Calculated properties

| Crystal | Symmetry | System | Method | Remark | Result | observed |
|---|---|---|---|---|---|---|
| NaBaTiBiO6 | F-43m, cubic | uniaxial [001] strain of +2%, laterally clamped | PET-OMAD-S (machine-learned potential) | - | energy relative to the unstrained cell 4.137 meV/atom; uniaxial stress, positive in tension 4.863 GPa | - |
| MoSTe | R3m, rhombohedral | under biaxial strain of -1.2% in the (0001) plane | GW (G0W0 from PBEsol) | - | calculated smallest direct gap 1.511 eV | - |
| CsTaS3 | P63mc | -1% biaxial strain in the (0001) plane | r²SCAN | - | volume 28.2 Å³/atom | - |
| Ba2SrTi3O9 | Cmmm, orthorhombic | under biaxial strain of +2% in the (001) plane | r²SCAN | - | longest distance from Ba to its first shell of neighbours 2.905 Å; strain normal to the (001) plane -1.289 % | - |
| Mg3ZnO4 | R-3m, rhombohedral | +1% [0001] uniaxial strain | LDA (VWN) | - | calculated band gap 2.99 eV | - |
| TaSi4C3Ge2 | P3m1, trigonal | - | GFN1-xTB (tight binding) | - | volume 14.6 Å³/atom | - |
| HfZr | R-3m, rhombohedral | - | GGA-PBE | - | longitudinal speed of sound in a polycrystal 3.939 km/s; transverse speed of sound in a polycrystal 1.941 km/s; elastic Debye temperature 228.4 K | - |
| SnGeSeTe | R3m, rhombohedral | - | GGA-PBE | - | lowest optical phonon at the zone centre (negative if imaginary) 58.03 cm⁻¹ | - |
| InTe | - | two-dimensional structure, fixed InSe cell | HSE06@PBE | - | calculated band gap 1.80 eV | - |
| Sr2SnRuO6 | I4/m, tetragonal | - | SevenNet-0 (machine-learned potential) | - | lowest optical phonon at the zone centre (negative if imaginary) -81.17 cm⁻¹ | - |
| AlNbO4 | P-4m2, tetragonal | at 12 gigapascals | GGA-PBEsol | doubtful | hole mass (harmonic mean over directions) 1.075 m_e | - |
| TaNbC2 | P-6, hexagonal | - | GGA-PBE | - | lattice constant a 5.299 Å; lattice constant c 6.022 Å; density 10.14 g/cm³; mean distance to the nearest neighbour 2.167 Å; shortest distance from Ta to its first shell of neighbours 2.144 Å; longest distance from Ta to its first shell of neighbours 2.205 Å | - |
| Y3Si2F | P-4m2, tetragonal | - | GGA-PBEsol | - | density 4.165 g/cm³; mean distance to the nearest neighbour 2.593 Å; lattice constant a 3.905 Å; lattice constant c 8.938 Å; mean distance from the Y site to its first shell of neighbours 2.593 Å | - |
| CePd2Si2 | I4/mmm, tetragonal | - | GGA-PBEsol | - | volume 17.1 Å³/atom | - |
| HfVO4 | P-4m2, tetragonal | - | WC | - | largest spin moment on one atom 1.185 μB | - |
| K2MnO3 | Cmcm, orthorhombic | - | r²SCAN | - | magnetic moment 0.00 μB/atom | - |
| In6Al2N7As | Cm, monoclinic | - | r²SCAN | doubtful: it includes the strain energy of another functional's geometry | formation energy -0.27 eV/atom | - |
| Ge2As2Te5 | P-3m1, trigonal | under biaxial strain of +3% in the (0001) plane | rev-vdW-DF2 | - | volume 28.4 Å³/atom | - |
| RuCr2MoN4 | Pmm2, orthorhombic | fixed NbCr2MoN4 cell | PW91 | - | density of states within about 0.2 eV of the Fermi level 0.642 states/eV per atom | - |
| PbGeO3 | Cmcm, orthorhombic | - | PBE+D3 | - | calculated smallest direct gap 1.828 eV | - |
| Na2Sr2CS | P-6, hexagonal | - | PW91 | doubtful: it includes the strain energy of another functional's geometry | formation energy -0.27 eV/atom | - |
| PtSSe | - | two-dimensional structure | GGA-PBEsol | doubtful | electron affinity 4.83 eV | - |
| wurtzite CuI | - | uniaxial [0001] strain of +3%, laterally clamped | MS2 | - | energy relative to the unstrained cell 5.748 meV/atom; uniaxial stress, positive in tension 2.285 GPa | - |
| VWSSe3 | P3m1, trigonal | fixed NbWSSe3 cell | rev-vdW-DF2 | - | density of states within about 0.2 eV of the Fermi level 0.350 states/eV per atom; spin polarisation near the Fermi level -49.25 %; largest spin moment on one atom 0.751 μB | - |
| SiGe5N8 | Pm, monoclinic | (001) biaxial strain, ε_∥ = +2.4%, ε_⊥ = 0 | GGA-PBEsol | doubtful | hole mass (harmonic mean over directions) 1.421 m_e; energy relative to the unstrained cell 18.50 meV/atom | - |
| TiCo2Cu | P3m1, trigonal | - | GGA-PBEsol | - | formation energy 0.10 eV/atom | - |
| anatase TiO2 | - | - | GW (G0W0 from PBE) | - | calculated band gap 3.52 eV | band gap = 3.21 eV (anatase, powder, UV-vis diffuse reflectance) |
| alpha-GeTe | R3m | - | LDA | - | lowest optical phonon at the zone centre (negative if imaginary) 84.97 cm⁻¹ | - |
| PbSb2O6 | R-3m | - | MACE-MPA-0 (machine-learned potential) | - | formation energy -1.54 eV/atom | - |
| γ-Ge3N4 | Fd-3m, cubic | - | SevenNet-l3i5+D3(BJ) (machine-learned potential) | - | formation energy -0.13 eV/atom | Ge3N4 (phase not stated): formation enthalpy = -61.9 kJ/mol (298 K) |
| ScGe2BiSe5 | P3m1, trigonal | - | LDA | doubtful: it includes the strain energy of another functional's geometry | formation energy -0.60 eV/atom | - |
| defect chalcopyrite CdGa2Se4 | - | - | HSE06@PBE | - | calculated band gap 2.26 eV | band gap = 2.43 eV (defect chalcopyrite, 298 K) |